- Ruddlesden-Popper strontium orthotitanate (No. 139): optB86b-vdW calculated E_gap 2.02 eV; vs observed: band gap = 3.25 eV (powder, photoelectrochemical photocurrent spectrum)
- BaMn2As2 (I4/mmm): AM05 atomic volume 20.9 Å3/atom
- rocksalt thorium monocarbide (No. 225): HSE06+D3 formation energy per atom -0.38 eV per atom; vs observed: formation enthalpy = -125.6 kJ/mol (298 K)
- rhombohedral bismuth selenide: PBEsol atomic volume 28.3 Å3/atom; vs observed: volume = 28.38 Å³/atom (diffraction)
- double perovskite Ca2AlTaO6: HSEsol static relative permittivity 20.3; vs observed: Ca(Al0.5Ta0.5)O3 (alloy, perovskite, P21/c): static permittivity = 20 (ceramic, microwave frequency)
- Mo1 Pt1 (No. 51): vdW-DF3-opt2 a 4.480 Å, unit-cell edge length b 2.736 Å, cell parameter along the c axis 4.941 Å; vs observed: a = 4.475, b = 2.729, c = 4.914 Å (on the paper's own axes)
- wurtzite CdSe (P63mc): revPBE G (polycrystalline average) 14.5 GPa, aggregate Young's modulus 38.8 GPa, isotropic Poisson ratio ν 0.340, elastic constant C11 60.9 GPa, elastic constant C12 33.2 GPa, elastic constant C13 26.7 GPa; vs observed: shear modulus = 15.3 GPa, Young's modulus = 50 GPa, Poisson's ratio = 0.37, C11 = 70.46 GPa (hexagonal, single crystal, 298 K), C12 = 45.2 GPa (hexagonal, point group 6mm, single crystal), C13 = 38.9 GPa
- B8 Cd12 Ge17 O58 (No. 81): MS2 calculated E_gap 2.29 eV; vs observed: B8 Cd12 Ge17 O58 (phase not stated): band gap = 4.27 eV (powder)